- alpha-CsSnI3 in Pm-3m, -0.8% uniaxial strain along [001]: DFT-r2SCAN calculated minimum direct band gap 0.456 eV
- TiCr₂Sn₆ in C222, orthorhombic: WC net magnetic moment μ 0.55 Bohr magnetons per atom
- ordered Sn₀.₅Ge₀.₅Bi₂Se₄ in C2/m, monoclinic: PBE0 (remark: doubtful: the step to a band edge, which was taken from another method's bands, may not hold here) calculated minimum direct band gap 1.210 eV
- Mg₅Au in R32, rhombohedral: EAM (force field) average volume per atom 21.3 A^3/atom
- SrTiZn₆Ge₃ in P-6, hexagonal: PET-MAD-S 1.6 (machine-learned potential) Voigt–Reuss–Hill shear modulus 34.04 GPa, modulus of elasticity (Hill average) 89.20 GPa, elastic stiffness constant C11 123.1 GPa, elastic stiffness constant C12 65.82 GPa, elastic stiffness constant C13 49.86 GPa, elastic stiffness constant C33 128.7 GPa
- CsNaGeAs₂ in Ima2, orthorhombic: DFT (LDA) electron effective mass 0.17 m_0
- TaTiSi₂ in Cmmm, orthorhombic, -3% biaxial strain in the (001) plane, other dimensions held: DFT-r2SCAN mean density of states in a window of roughly ±0.2 eV centred on E_F 0.452 states/eV per atom
- CdSn₅S₆ in Pm, monoclinic, +1.5% biaxial strain in the (010) plane: DFT-r2SCAN harmonic average of the effective mass of holes over crystal directions 0.395 m_0
- PdCo2Ni in P4/mmm: DFT-r2SCAN mean density of states in a window of roughly ±0.2 eV centred on E_F 0.807 states/eV per atom, average Fermi velocity 3.839 10⁵ m/s, degree of spin polarisation around E_F -64.52 %, maximum atom-resolved spin moment 2.007 Bohr magnetons
- vacancy-ordered double perovskite Rb2TiCl6 in Fm-3m, on the lattice of K2TiCl6: DFT-HSE06 calculated energy band gap 3.48 eV
- monoclinic MnV₂O₆, -3% biaxial strain in the (010) plane, other dimensions held: DFT-PBEsol (remark: doubtful) elastic strain energy 15.15 meV atom⁻¹
- Pb₂BiVO₆ in P4/mmm, tetragonal, at 6 GPa: DFT-HSE06 (remark: not the ground state) calculated energy band gap 0.00 eV
- AuCu3-type ScIn3 in Pm-3m: DFT-PBE average volume per atom 23.4 A^3/atom [experimental value: volume 22.18 Å³/atom (diffraction)]
- Ba₂SrTi₃O₉ in Pmm2, orthorhombic, -0.5% uniaxial strain along [100]: DFT-r2SCAN average volume per atom 12.6 A^3/atom
- Ca₂GeCrO₅ in Cm, monoclinic: PBE+U net magnetic moment μ 0.15 Bohr magnetons per atom
- Cs5Cl3Br2 in Cmmm: DFT-PBEsol (remark: without LO-TO splitting) highest Γ-point phonon frequency 135 cm^-1